DFT results

MgB$_{12}$H$_{9}$ (No. 12) by DFT (r2SCAN) → average volume per atom 9 A^3/atom
HfZrSn2O6 (R3) by r2SCAN+rVV10 → average volume per atom 17 A^3/atom
Cr$_{2}$O$_{3}$H$_{3}$Cl$_{3}$ (No. 8) by r2SCAN+U → average volume per atom 14 A^3/atom
BiNaO$_{2}$ (No. 9) by r2SCAN+rVV10 → average volume per atom 15 A^3/atom [lab value: BiNaO2 (C2/c): volume 15.60 Å³/atom (diffraction)]
Co$_{2}$SrGeO$_{6}$ (No. 2), no spin by r2SCAN+U → average volume per atom 12 A^3/atom
Co5Al4Si (P4/mmm) by DFT (r2SCAN) → average volume per atom 11 A^3/atom
Sr2MgIrO6 (Fm-3m) by DFT (r2SCAN) → average volume per atom 12 A^3/atom
Mg$_{2}$Gd$_{2}$O$_{5}$ (No. 164) by DFT (r2SCAN) → average volume per atom 13 A^3/atom
BeMn$_{4}$Cs$_{2}$P$_{4}$ (No. 115) by r2SCAN+rVV10 → average volume per atom 25 A^3/atom
Tl$_{6}$Se$_{2}$S (No. 147) by HSE06+D3 → average volume per atom 29 A^3/atom
AgCsS (No. 129) by DFT (r2SCAN) → average volume per atom 28 A^3/atom
Mo$_{4}$YN$_{5}$ (No. 13) by DFT (r2SCAN) → average volume per atom 12 A^3/atom
HgPtRb$_{2}$ (No. 225) by DFT (r2SCAN) → average volume per atom 33 A^3/atom
NaZnBi6 (P6/mmm) by DFT (r2SCAN) → average volume per atom 31 A^3/atom
CoGaSn2Sb3 (P1) by r2SCAN+rVV10 → average volume per atom 27 A^3/atom
CdIrFe$_{3}$ (No. 10) by DFT (r2SCAN) → average volume per atom 14 A^3/atom
BaCu3Ga5 (P21/c) by DFT (r2SCAN) → average volume per atom 18 A^3/atom
Ta$_{2}$SiO$_{7}$ (No. 15) by r2SCAN+rVV10 → average volume per atom 12 A^3/atom
Ge$_{3}$MoN$_{4}$ (No. 2) by DFT (r2SCAN) → average volume per atom 14 A^3/atom
W3Mn3C (Fd-3m) by DFT (r2SCAN) → average volume per atom 13 A^3/atom
ErEuCe$_{3}$N$_{5}$ (No. 11) by DFT (r2SCAN) → average volume per atom 16 A^3/atom
NiYB (No. 64), no spin by DFT (r2SCAN) → average volume per atom 15 A^3/atom
TaAlO$_{4}$ (No. 88) by DFT (r2SCAN) → average volume per atom 10 A^3/atom [lab value: TaAlO4 (C2/m): volume 11.73 Å³/atom (diffraction)]
CaBi2SnO8 (P2) by DFT (r2SCAN) → average volume per atom 13 A^3/atom
SrCoSc2S6 (C2/m) by DFT (r2SCAN) → average volume per atom 21 A^3/atom
Cs20P6TeCl14 (P-3) by DFT (r2SCAN) → average volume per atom 44 A^3/atom
Ga$_{3}$Cr$_{4}$V$_{2}$N$_{3}$ (No. 63) by DFT (r2SCAN) → average volume per atom 12 A^3/atom
La8Rh13C6 (P1), no spin by DFT (r2SCAN) → average volume per atom 18 A^3/atom
P3N5 (P21/c) by DFT (r2SCAN) → average volume per atom 11 A^3/atom [lab value: P3N5 (Imm2): volume 9.25 Å³/atom (diffraction)]
La2FeS4 (C2/m) by r2SCAN+rVV10 → average volume per atom 23 A^3/atom
TiGd$_{3}$O$_{6}$ (No. 14) by r2SCAN+U → average volume per atom 13 A^3/atom
Zn$_{2}$OsMn$_{4}$MoC (No. 47) by DFT (r2SCAN) → average volume per atom 13 A^3/atom